First-principles data

* Ge₄SSeTe₂ (R3m), biaxially strained by -1.5% in the (0001) plane, cell otherwise fixed: r2SCAN mean distance to the closest neighbouring atom 2.675 Å, shortest Ge nearest-neighbour distance 2.558 Å, maximum first-shell Ge–neighbour separation r_max 3.264 Å
* Ba2Sc2O5 (P4/mmm), at 6 GPa: LAK V/N 15.5 Å³/atom
* Li₂Tl₂STe₃ (C2): MACE-MPA-0 (machine-learned potential) softest optical mode frequency at q = 0 (negative if unstable) 34.54 cm-1
* YSc₂Rh₃Ni₆ (C2/m): HSE06 (remark: doubtful: it relaxed to a cell whose proportions differ from the given one's by over 8%) heat of formation -0.61 eV atom⁻¹
* Ba₃Ca₃Bi₂SbH₃ (R32), under 4 GPa pressure: HSE06 (V − V_0)/V_0 -9.805 %
* YScPdCu (F-43m): WC average DOS within approximately ±0.2 eV of the Fermi level 0.735 states/eV per atom, mean magnitude of the group velocity on the Fermi surface 4.825 10⁵ m/s
* YMoN₃ (Ama2), biaxially strained by +1.5% in the (010) plane, cell otherwise fixed: r2SCAN ΔE vs. the undeformed cell 6.827 meV atom⁻¹, mean biaxial stress (tension positive) 4.800 GPa
* TlSiTe₃ (P3̄1m): TASK calculated electronic band gap 0.00 eV
* PbGeP₂ (I4̄2d): LDA softest optical mode frequency at q = 0 (negative if unstable) 51.19 cm-1
* MgZn₃Se₂Te₂ (P3m1), under 4 GPa pressure: PET-OMat-S+D3(BJ) (machine-learned potential) V/N 24.7 Å³/atom
* hexagonal-diamond Ge (P6₃/mmc), biaxially strained by -1.2% in the (112̄0) plane: AM05 V/N 22.8 Å³/atom; vs experimental value: unstrained Ge (Fd-3m): volume = 22.63 Å³/atom (diffraction)
* GaAlP2 (Pmc21): PET-MAD-S 1.6+D3(BJ) (machine-learned potential) V/N 20.1 Å³/atom
* Li₂CdSnTe₄ (I4̄): PBEsol elastic tensor component C33 36.43 GPa, elastic tensor component C44 13.57 GPa, highest Γ-point phonon frequency of the simulation cell 329.2 cm-1, ν (Hill average) 0.335, longitudinal acoustic velocity (polycrystalline average) 2.800 km/s, transverse acoustic velocity v_T in polycrystalline form 1.394 km/s
* Na₃CrMo₂O₆ (C2/m): OFR2 (remark: not the ground state) highest spin moment of any atom 2.574 μB
* BaPt₂Zn₂ (I4/mmm), under 3 GPa pressure: r2SCAN softest optical mode frequency at q = 0 (negative if unstable) 62.83 cm-1
* AgInTe₂ (I4̄2m), biaxially strained by +1% in the (110) plane, cell otherwise fixed: PBEsol (remark: doubtful) orientationally averaged electronic relative permittivity ε_r,∞ 9.380, zero-frequency electronic refractive index (directional average) 3.063; vs experimental value: unstrained AgInTe2 (I-42d): electronic permittivity = 11.9 (298 K); unstrained AgInTe2 (chalcopyrite, I-42d): refractive index = 3.4
* Ir2Si (Fm-3m): r2SCAN average DOS within approximately ±0.2 eV of the Fermi level 0.780 states/eV per atom, mean magnitude of the group velocity on the Fermi surface 6.814 10⁵ m/s
* AlB2-type MgB₂ (P6/mmm): r2SCAN elastic tensor component C33 267.7 GPa, elastic tensor component C44 75.31 GPa, highest Γ-point phonon frequency of the simulation cell 746.4 cm-1, ν (Hill average) 0.182, longitudinal acoustic velocity (polycrystalline average) 10.96 km/s, transverse acoustic velocity v_T in polycrystalline form 6.827 km/s; vs experimental value: Poisson's ratio = 0.183 (ceramic, resonant ultrasound spectroscopy)
* K₆O₂Te (P3̄1m), lattice parameters set to K₆O₂Se values: SevenNet-l3i5 (machine-learned potential) softest optical mode frequency at q = 0 (negative if unstable) 25.16 cm-1
* CaCuRuGe₂ (I4̄m2): PBEsol+SOC calculated electronic band gap 0.00 eV
* L10 VPt: PBEsol compression modulus 272 GPa
* LaZrNi₂Ge₂ (P3̄m1): LDA calculated electronic band gap 0.00 eV
* Y₃LuZn₂In₂ (I4mm): rVV10 average DOS within approximately ±0.4 eV of the Fermi level 0.681 states/eV per atom
* Au5Sn (R32): PBEsol softest optical mode frequency at q = 0 (negative if unstable) 41.70 cm-1